Simulation summary

* PbSnI6 in R3, sheet, 2-layer-thick film: HSE06@PBE theoretical energy band gap 1.45 eV
* SnGeSTe in R3m: DFT (LDA) theoretical energy band gap 0.18 eV
* B1 strontium monosulfide (001) surface, d_slab = 12.0 Å: HSE06@PBE theoretical energy band gap 3.54 eV [experiment: bulk SrS (Fm-3m): band gap = 4.1 eV]
* NiSi (nickel monosilicide) in Pmmn, (001) surface plane, d_slab = 14.0 Å: RPBE theoretical energy band gap 0.00 eV [experiment: bulk NiSi (Pnma): band gap = 0 eV (metallic, no gap)]